Computed values

Li6MoN4 (space group P42/nmc, #137) by DFT (r2SCAN) → formation energy -0.86 eV per atom
NbSe2S2 (space group P-1, #2) by r²SCAN+rVV10 → formation energy -0.69 eV per atom
SrHgBiSb (space group I4/mmm, #139) by r²SCAN+rVV10 → formation energy -0.56 eV per atom
Ag2YBiS4 (space group R-3m) by DFT (r2SCAN) → formation energy -0.92 eV per atom
AcHO (space group R-3m, #166) by r²SCAN+rVV10 → formation energy -2.39 eV per atom
NaZnNi2O4 (space group C2/m, #12) by DFT (r2SCAN) → formation energy -1.36 eV per atom
Zn(SeCN)2 (space group P212121) by DFT (r2SCAN) → formation energy 0.13 eV per atom
Sn2TeSe (space group R3m, #160) by r²SCAN+rVV10 → formation energy -0.36 eV per atom
NaHoIn8 (space group Amm2) by DFT (r2SCAN) → formation energy -0.24 eV per atom
LiGa2CrF6 (space group Fm-3m) by r²SCAN+U → formation energy -2.48 eV per atom
SrCa2Sc6O12 (space group P-3, #147) by hybrid DFT (HSE06) → formation energy -3.49 eV per atom
CaCl2 (space group I41/amd, #141) by hybrid DFT (HSE06) → formation energy -2.56 eV per atom [experimental value: CaCl2 (Pnnm): formation enthalpy = -795.4 kJ/mol, or -2.748 eV/atom (quoted from a thermochemical compilation)]
PdAu3 (space group I4/mmm, #139) by DFT (r2SCAN) → formation energy -0.09 eV per atom [experimental value: PdAu3 (alloy, Fm-3m): formation enthalpy = -32 kJ/mol (298 K, direct reaction calorimetry)]
La2HgO4 (space group P-3m1) by DFT (r2SCAN) → formation energy -2.79 eV per atom
NaNbSi2O7·3H2O (space group P1, #1) by DFT (r2SCAN) → formation energy -2.03 eV per atom
RbGeSiH (space group Pmn21, #31) by DFT (r2SCAN) → formation energy -0.15 eV per atom